DFT results

| compound | symmetry | case | method | remark | result | measured |
|---|---|---|---|---|---|---|
| hexagonal Sc3Pd2In4 | No. 174 | - | LAK | - | computed band gap 0.00 eV | - |
| RhCo6Pt | P-6m2 | - | DFT-HSE06 | - | energy of formation -0.20 eV per atom | - |
| monoclinic TiCo2NiSi4 | No. 6 | - | DFT-PBEsol | - | computed band gap 0.00 eV | - |
| Mg2LaInSi | I4mm | - | SCAN | - | density of states within about 0.2 eV of the Fermi level 0.550 states/eV per atom | - |
| orthorhombic Ta2W3N5 | No. 38 | external pressure of 5 GPa | DFT-r2SCAN | - | lattice constant a 2.877 Å; lattice constant b 2.876 Å; lattice constant c 24.98 Å; density 15.80 g/cm³; mean distance to the nearest neighbour 2.191 Å; shortest distance from W to its first shell of neighbours 2.177 Å | - |
| cubic Y2AuMg | No. 225 | +2% biaxial strain in (111), no Poisson relaxation | DFT-HSE06 | - | density of states within about 0.2 eV of the Fermi level 0.579 states/eV per atom; mean Fermi velocity 5.592 10⁵ m/s | - |
| tetragonal PdNiAu6 | No. 139 | +2% isotropic strain within the (001) plane | DFT-r2SCAN | - | strain normal to the (001) plane -3.452 % | - |
| monoclinic In3Ga4SbAs6 | No. 8 | +2% isotropic strain within the (001) plane | DFT-PBEsol | - | volume 26.6 Å³ per atom | - |
| monoclinic C6Br3F3 | No. 15 | - | PET-MAD-S 1.6 (machine-learned potential) | doubtful: it includes the strain energy of another functional's geometry | energy of formation -0.46 eV per atom | - |
| cubic MnNi3S4 | No. 215 | - | DFT-HSE06 | doubtful: it includes the strain energy of another functional's geometry | energy of formation -0.24 eV per atom | - |
| CH4N2O | P21212 | at 1 GPa | HSE06+D3(BJ) | doubtful: it relaxed to a cell whose proportions differ from the given one's by over 8% | volume 7.9 Å³ per atom | - |
| tetragonal Zn4O3S | No. 121 | uniaxial [110] strain of +1.6% | DFT-HSE06 | - | mean electron mass 0.21 electron masses | - |
| rhombohedral EuOBr | No. 166 | - | SevenNet-l3i5 (machine-learned potential) | without LO-TO splitting | top optical phonon 379 cm⁻¹ | - |
| tetragonal Sr2Ca2Sb2Se | No. 139 | at the lattice parameters of Ba2Ca2Sb2Se | GLLB-SC | - | mean electron mass 0.16 electron masses | - |
| rhombohedral Al2NP | No. 160 | - | DFT (LDA) | - | reflectance at 589 nm 25.60 %; refractive index at 589 nm 3.034; extinction coefficient at 589 nm 0.199; refractive index at 193 nm 2.190; extinction coefficient at 193 nm 2.131 | - |
| Zr2CrWTa4C8 | P-1 | -1.5% biaxial strain in the (001) plane | MACE-MPA-0 (machine-learned potential) | - | energy relative to the unstrained cell 10.50 meV/atom; mean in-plane stress, positive in tension -10.24 GPa | - |
| α-UO3 | No. 164 | - | DFT-PBEsol | - | energy of formation -2.99 eV per atom | UO3 (γ): formation enthalpy = -1223.8 kJ/mol (298.15 K) |
| Co4Ga | I4/m | - | DFT (LDA) | without LO-TO splitting | top optical phonon 280 cm⁻¹ | - |
| ordered GaTe0.25Se0.25S0.5 | - | nanosheet, uniaxial ε = +0.75% along the shortest lattice translation | DFT-PBEsol | - | lattice constant a 3.782 Å; lattice constant b 6.446 Å; mean distance to the nearest neighbour 2.409 Å; height between the outermost atoms 5.027 Å; shortest distance from Te to its first shell of neighbours 2.615 Å; longest distance from Te to its first shell of neighbours 2.629 Å | - |
| trigonal Mg4Hg2STe5 | No. 156 | external pressure of 1 GPa | DFT-PBEsol | - | volume 24.7 Å³ per atom | - |
| Sn2SSe3 | P-1 | - | vdW-DF2 | doubtful | hole mass (harmonic mean over directions) 0.937 m_e | - |
| Cu3Sn | I4/mmm | - | mBEEF | - | volume 13.8 Å³ per atom | Cu3Sn (Cmcm): volume = 14.29 Å³/atom (293 K, diffraction) |
| hexagonal YCuGe | No. 187 | - | optPBE-vdW | - | volume 19.5 Å³ per atom | - |
| rhombohedral ordered AlP0.5As0.5 | No. 160 | - | DFT-HSE06 | - | computed band gap 2.05 eV | - |
| beta′-TaRu | - | +1% isotropic strain within the (100) plane | DFT-r2SCAN | - | reflectance at 589 nm 49.91 %; refractive index at 589 nm 3.996; extinction coefficient at 589 nm 2.637; refractive index at 193 nm 1.411 | - |
| monoclinic HgAlInS2Te2 | No. 5 | - | DFT-r2SCAN | - | hole mass (harmonic mean over directions) 0.345 m_e | - |
| trigonal Fe7Ni2 | No. 164 | +3.6% biaxial strain in (0001), no Poisson relaxation | BEEF-vdW | - | net moment 2.21 μB per atom | - |
| monoclinic Sr2IrInO6 | No. 12 | +0.75% isotropic strain within the (001) plane | DFT-r2SCAN | - | longest distance from In to its first shell of neighbours 2.146 Å; strain normal to the (001) plane -0.853 % | - |
| Sr3Ca5Ni2S12 | R32 | - | DFT-r2SCAN | - | volume 22.0 Å³ per atom | - |
| cubic BaSrCrNbO6 | No. 216 | FM | DFT (LDA) | - | net moment 0.30 μB per atom | - |
| cubic HfMnAuRh | No. 216 | - | SOGGA11 | - | lowest optical phonon at the zone centre (negative if imaginary) 54.47 cm⁻¹ | - |
| tetragonal MoMnAs | No. 129 | - | DFT-r2SCAN | - | volume 15.6 Å³ per atom | - |